DFT results

| Crystal | Symmetry | System | Theory | Remark | Result | experimental value |
|---|---|---|---|---|---|---|
| CdZn₄Se₅ (cadmium zinc selenide) | R3m | (0001) in-plane biaxial strain of -1.5% | HSE06 | - | frequency of the lowest Γ-point optical mode (negative values denote imaginary frequencies) 31.59 cm^-1 | - |
| PbTiS₂Se₂ | P3m1 | - | r²SCAN+rVV10 | without LO-TO splitting | highest phonon wavenumber at q = 0 (without LO–TO splitting) 313 cm^-1 | - |
| Cs₃RbN₆I₂ | P4 | - | AM05 | - | average high-frequency dielectric constant 2.917; long-wavelength refractive index n∞ averaged over polarisation directions 1.708; birefringence Δn (ne − no) -0.116 | - |
| Ni₂AuZn₃ intermetallic | P4/mmm | in the unit cell of Ni₂AuCu₃ | HISS | doubtful | near-Fermi-level density of states (DOS, window half-width ≈ 0.2 eV) 0.256 states/eV per atom | - |
| BaMn₂Bi₂ intermetallic | I4/mmm | pressurized to 2 GPa | optB88-vdW | - | largest on-site spin moment 3.640 μB | BaMn2Bi2 (ThCr2Si2-type, I4/mmm) at ambient pressure: ordered moment 3.83 μB (single crystal, for Mn, 4 K, single-crystal neutron diffraction) |
| rhombohedral Al4C3 | R-3m | +1% uniaxial strain along [11-20] | PBEsol | - | cell volume per atom 11.5 Å³/atom | unstrained Al4C3 (R-3m): volume 11.42 Å³/atom (diffraction) |
| ScInN₂ (scandium indium nitride) | I4₁/amd | pressurized to 7.5 GPa | r²SCAN | - | dilatation ΔV/V -3.456 % | - |
| BaPt₂B₂C | I4/mmm | - | r²SCAN+rVV10 | - | near-Fermi-level density of states (DOS, window half-width ≈ 0.2 eV) 0.146 states/eV per atom | - |